Computed values

crystal & symmetry & system & experiment & method & remark & result \\
\hline
Se$_4$WZr & #187 & - & - & GFN1-xTB (tight binding) & - & elastic constant C33 70.93 GPa; elastic constant C44 6.06 GPa; Poisson's ratio (Hill average) 0.323 \\
Ge$_2$STe & #8 & biaxial ε$_∥$ = -1%, (100) plane & - & GGA-PBE & doubtful & mean electron mass 0.19 electron masses \\
Ca$_3$H$_7$Re & #194 & - & - & HSE06@PBE & - & calculated band gap 2.42 eV \\
C$_3$In$_3$Sc & #194 & - & - & GGA-PBE & - & volume 15.8 Å³ per atom \\
MnFe2Ni3 & C2/m & - & - & MACE-MPA-0 (machine-learned potential) & - & bulk modulus 151 GPa \\
SiTe$_6$Ti$_2$ & #12 & (001) in-plane biaxial strain of +2%, no out-of-plane cell relaxation & - & PBE+D3(BJ) & - & mean distance to the nearest neighbour 2.744 Å; shortest distance from Ti to its first shell of neighbours 2.751 Å; longest distance from Ti to its first shell of neighbours 2.802 Å \\
GaIn$_2$Sb$_3$ & #44 & - & - & GGA-PBEsol & doubtful & elastic Debye temperature 205.4 K \\
Mo$_4$SSe$_5$Te$_2$ & #156 & P3m1 atomic arrangement with 15% mixed pairs & - & DFT-LDA & - & calculated smallest direct gap 0.629 eV \\
weberite F$_7$GaNa$_2$Ni & - & - & - & PBE+U & - & net moment 0.00 μB per atom \\
cubic SrF2 & Fm-3m & - & - & GW (G0W0 from PBE) & - & calculated band gap 10.27 eV \\
MnFePt3Ni3 & P-4m2 & - & - & GGA-PBEsol & - & density 14.27 g/cm³; mean distance to the nearest neighbour 2.590 Å; lattice constant a 3.688 Å; lattice constant c 7.461 Å; mean distance from the Pt site to its 12 nearest neighbours 2.626 Å \\
Co$_3$Rb$_2$S$_4$ & #69 & - & - & r²SCAN & - & net moment 0.33 μB per atom \\
SSeZr & - & 2D sheet, in-plane strain: +0.5%, biaxial & - & GGA-PBEsol & without LO-TO splitting & top optical phonon 316 cm⁻¹ \\
N$_4$Nb$_3$V & #221 & - & - & WC & doubtful & spin polarisation near the Fermi level 8.96 % \\
4H-silicon carbide & - & P63mc before relaxation & - & non-SCC DFTB (tight binding) & - & energy relative to the P3m1 structure 3.39 meV/atom \\
CdHgTe$_2$ & #115 & +2% uniaxial deformation along [100] & - & PET-MAD-S 1.6 (machine-learned potential) & - & volume 35.5 Å³ per atom \\
2H-aluminum nitride & - & under uniaxial strain of +2.4% in the [0001] direction, other dimensions fixed & unstrained AlN (hexagonal, P63mc): band gap = 6.28 eV (0 K) & HSE06@PBE & - & calculated band gap 5.41 eV \\
RuTi & #221 & same cell size and shape as RuAl & - & GGA-PBEsol & - & elastic constant C44 117.0 GPa; Poisson's ratio (Hill average) 0.302; longitudinal speed of sound in a polycrystal 7.283 km/s; transverse speed of sound in a polycrystal 3.879 km/s; elastic Debye temperature 545.6 K \\
Pd$_4$Se & #114 & +0.5% uniaxial deformation along [001] & unstrained Pd4Se (P-421c): band gap = 0 eV (a metal, no gap) & r²SCAN & - & calculated band gap 0.00 eV \\
C$_3$Ge$_4$Sn$_7$ & #160 & - & - & GGA-PBE & - & density 5.770 g/cm³; mean distance to the nearest neighbour 2.409 Å; lattice constant a 4.041 Å; lattice constant c 70.67 Å; mean distance from the Sn site to its first shell of neighbours 2.498 Å \\
InAlP2 & P-4m2 & +1% biaxial strain in the (001) plane & - & rVV10 & - & volume 24.0 Å³ per atom \\
C$_2$SiSn & #186 & -0.75% uniaxial deformation along [11-20] & - & r²SCAN & - & calculated band gap 1.85 eV \\
AgNbO3 & Pm-3m & on the lattice of NaNbO3 & unstrained AgNbO3 (Pbcm): band gap = 2.8 eV (polycrystal, UV-vis absorption) & PBEsol+SOC & - & calculated smallest direct gap 1.398 eV \\
Hf$_2$PTe$_2$ & - & 2D sheet & - & r²SCAN & - & density of states within about 0.2 eV of the Fermi level 0.295 states/eV per atom \\
AlCu$_4$Si & #187 & - & - & GGA-PBE & - & energy of formation -0.03 eV per atom \\
AlMoRu$_2$ & #225 & - & - & GGA-PBE & - & density of states within about 0.2 eV of the Fermi level 0.968 states/eV per atom; mean Fermi velocity 2.390 10⁵ m/s; shear modulus (Hill average) 85.49 GPa; Young's modulus (Hill average) 229.5 GPa; elastic constant C11 321.5 GPa; elastic constant C12 203.3 GPa \\
Na$_2$O$_4$VZn & #187 & - & - & GGA-PBE & - & density of states within about 0.2 eV of the Fermi level 0.159 states/eV per atom \\
Ag3Bi2SbTe6 & P-3m1 & - & - & r²SCAN & - & volume 29.2 Å³ per atom \\
CoSi$_2$Ta & #47 & - & - & GGA-PBE & - & lowest optical phonon at the zone centre (negative if imaginary) -155.7 cm⁻¹ \\
Ge$_2$Ni$_3$RuSi$_2$ & #6 & - & - & PET-OMat-S (machine-learned potential) & - & volume 13.3 Å³ per atom \\
Fe$_2$PdPt & #123 & - & - & SCAN & - & net moment 1.77 μB per atom \\
CdO$_6$Sn$_2$Zn & #146 & R3 atomic arrangement with 54% mixed pairs & - & MACE-MPA-0 (machine-learned potential) & - & shear modulus (Hill average) 49.14 GPa; Young's modulus (Hill average) 129.6 GPa; elastic constant C11 239.4 GPa; elastic constant C12 121.7 GPa; elastic constant C13 70.63 GPa; elastic constant C33 136.1 GPa \\